Zr3Si3N8 in R3, no. 146, [0001] axis strained uniaxially by +1% by LDA -> computed minimum direct band gap 2.322 eV
HfSiO4 in P-4m2 by GW (G0W0 from PBE) -> computed minimum direct band gap 3.901 eV
CdRh2O4 in I4_1/amd, no. 141, same cell size and shape as MgRh2O4 by HSE06@PBE -> computed minimum direct band gap 2.652 eV
ScInN2 in P4/mmm, +2.4% uniaxial strain along [110] by HSE -> computed minimum direct band gap 1.717 eV
WMoSe4 in P-6m2, +2.4% biaxial strain in the (0001) plane by PBE+D3(BJ) -> computed minimum direct band gap 1.104 eV [experiment: unstrained WMoSe4 (alloy, P63/mmc): smallest direct gap 1.6 eV (80 K, reflectance)]
Y2ScIn3N6 in C2, no. 5, +2.4% [001] uniaxial strain, lateral dimensions fixed by HSEsol -> computed minimum direct band gap 2.117 eV
SnGe2O6 in C222, no. 21, at 2.5 GPa by HSE06@PBE -> computed minimum direct band gap 4.571 eV
ordered ZnS0.5Se0.5 in P-4m2, no. 115, (100) plane strained biaxially by +1.5% by PBE0@PBE -> computed minimum direct band gap 3.289 eV
In2PAs in P3m1 by HSE03 -> computed minimum direct band gap 0.833 eV
Cu2Ti3TeP6O24 in R3, no. 146, (0001) plane strained biaxially by -3% by GGA-PBEsol (remark: doubtful: the cell isn't fully relaxed) -> computed minimum direct band gap 0.641 eV
AlGa2N3 in P3m1, no. 156 by BLYP -> computed minimum direct band gap 2.455 eV [experiment: AlGa2N3 (alloy, P63mc): band gap 4.09 eV (film, photoluminescence peak)]
ordered K0.25Li1.75O in P-43m, no. 215 by HSE06@PBE -> computed minimum direct band gap 5.607 eV
Sc5GaN6 in P-3m1, no. 164 by GGA-PBEsol -> computed minimum direct band gap 1.158 eV
ordered GeS0.5Te0.5 in Cm, no. 8, (100) plane strained biaxially by -2% by GW (G0W0 from PBE) -> computed minimum direct band gap 0.486 eV
wurtzite InN, at 3 GPa by r²SCAN (remark: doubtful: the gap is so narrow that the bands may be crossed or inverted) -> computed minimum direct band gap 0.140 eV [experiment: InN (P63mc) at ambient pressure: band gap 0.7 eV (photoluminescence)]
InAl3N4 in Cm, +1% uniaxial strain along [001], other dimensions held by PBE+D3(BJ) -> computed minimum direct band gap 2.208 eV
MgPbO3 in R3c, at 5 GPa by HSE06@PBE -> computed minimum direct band gap 2.225 eV
SnGeSi2O8 in Pm, no. 6, (010) plane strained biaxially by +2% by GW (G0W0 from PBE) -> computed minimum direct band gap 3.751 eV
Ga5AlN6 in Cm, no. 8 by HSE06@PBE -> computed minimum direct band gap 3.561 eV
InAlSb2 in P-4m2, +1.5% shear strain between [001] and [110] by HSE06@PBE -> computed minimum direct band gap 1.318 eV
ordered Hf0.5Zr0.5O2 in P-4m2, no. 115, +2.4% [001] uniaxial strain, lateral dimensions fixed by HSE06@PBE -> computed minimum direct band gap 6.436 eV
HfTiZr2S8 in C222, no. 21, (100) plane strained biaxially by +3% by GFN1-xTB (tight binding) -> computed minimum direct band gap 0.596 eV
Pb2SrCl6 in I4/mmm, no. 139 by HSE06@PBE -> computed minimum direct band gap 3.270 eV
Sn2OF5 in C2/m, no. 12 by HSE06@PBE -> computed minimum direct band gap 3.569 eV